Calculated properties

LDA predicts that Sc3CoBC3 (Cm, monoclinic) (+0.75% uniaxial strain along [100]) has a volume of 10.9 A^3/atom.
MACE-MPA-0 (machine-learned potential) gives EuCdZnP2 (P3m1) (-1.5% biaxial strain in the (11-20) plane) a volume of 21.3 A^3/atom.
PBE gives wurtzite InN a G_Hill of 52.69 GPa, a Hill-averaged Young's modulus of 137.9 GPa, a stiffness matrix element C11 of 197.6 GPa, a stiffness matrix element C12 of 91.41 GPa, a stiffness matrix element C13 of 75.05 GPa and a stiffness matrix element C33 of 204.8 GPa. When it is measured, the C12 is 104 GPa (wurtzite, 300 K). When InN (P63mc) is measured, the C11 is 225 GPa (film, grazing-incidence inelastic x-ray scattering), the C13 is 108 GPa (film, grazing-incidence inelastic x-ray scattering) and the C33 is 265 GPa (film, grazing-incidence inelastic x-ray scattering).
MS2 predicts that CdI2-type MgCl2 has a computed Eg of 6.31 eV. When MgCl2 (R-3m) is measured, the band gap is 9.2 eV.
PBE+D3(BJ) predicts that ZrPtS2Se2 (C2/m, monoclinic) has a mean distance d_avg of the 6 nearest atoms from the Zr site of 2.596 Å.
PBE+D4 gives In2AlPSb2 (P3m1, trigonal) a computed Eg of 0.00 eV.
r2SCAN gives In6AlP5As2 (I4mm, tetragonal) a ρ of 5.716 g/cm3, an average nearest-neighbour interatomic distance of 2.628 Å, a cell parameter a of 3.841 Å, a lattice parameter c of 40.19 Å and a mean distance d_avg of the 6 nearest atoms from the Al site of 2.621 Å.
PBEsol predicts that KNbH3 (potassium niobium hydride) (Pm-3m, cubic) (+2% biaxial strain in the (111) plane) has a volume of 12.4 A^3/atom.
PBE predicts that Sc2CaSnO6 (scandium calcium tin oxide) (R3, rhombohedral) has an electron effective mass m* of 0.58 m_0.
PBEsol gives CuNi3In2 intermetallic (P-6m2, hexagonal) a DOS within ~0.2 eV of EF of 0.497 states/eV per atom.
PET-OMat-S (machine-learned potential) predicts that Cu2MnGaSe4 (copper manganese gallium selenide) (I-4, tetragonal) (+1.6% biaxial strain in the (001) plane) has an E_strained − E_unstrained of 1.828 meV atom⁻¹ and an average in-plane stress (σxx + σyy)/2 (tensile > 0) of 0.824 GPa.
PBE gives spinel Fe2TiO4 (Fd-3m, cubic) a magnetic moment of 1.14 μ_B/atom. In experiments on it, the saturation moment per atom is 0.0514 μB (spinel).
PBE gives BaSrTiSnO6 (P42/mmc, tetragonal) a formation energy of -2.65 eV per atom.
revPBE gives cubic perovskite CaZrO3 (remark: doubtful) an orientationally averaged effective hole mass (harmonic average) of 1.336 m_0.
PBE0 predicts that ordered K0.5Li0.5HS (P-4m2, tetragonal) (at 12 GPa) has a computed smallest direct gap of 4.108 eV.
rev-vdW-DF2 predicts that WRe3O12 (tungsten rhenium oxide) (Pmm2, orthorhombic) has a formation energy of -1.70 eV per atom.
MACE-MPA-0 (machine-learned potential) predicts that TiBiAl2O6 (R3) has a volume of 10.7 A^3/atom.
PW91 predicts that a sheet of GeSb2Se2Te2 (remark: doubtful) has an IP of 5.14 eV.
PBEsol gives TiAg intermetallic (Pm-3m, cubic) (on the lattice of LuAg) a DOS within ~0.2 eV of EF of 1.214 states/eV per atom, an average Fermi velocity of 2.557 10⁵ m/s, a spin polarization near the Fermi level of 25.97 % and a maximum local spin moment of 0.881 Bohr magnetons.
optB88-vdW gives Ag2In (P63/mmc) a DOS within ~0.2 eV of EF of 0.268 states/eV per atom.
MACE-MPA-0 (machine-learned potential) predicts that RbAsF6 (R-3) (-0.8% uniaxial strain along [0001]) has a volume of 18.1 A^3/atom.
PBE gives a sheet of TiPtSe4 a formation energy of -0.67 eV per atom.
MACE-MPA-0 (machine-learned potential) predicts that Zr2HfGeSi2N8 (Cm, monoclinic) has a G_Hill of 72.18 GPa and a Hill-averaged Young's modulus of 183.4 GPa.
PBEsol predicts that ordered CsPbCl1.5Br1.5 (P4mm, tetragonal) (at 2 GPa) has a computed Eg of 1.86 eV. In the lab, CsPbCl1.5Br1.5 (alloy, Pnma) at ambient pressure shows a band gap of 2.6 eV (diffuse reflectance).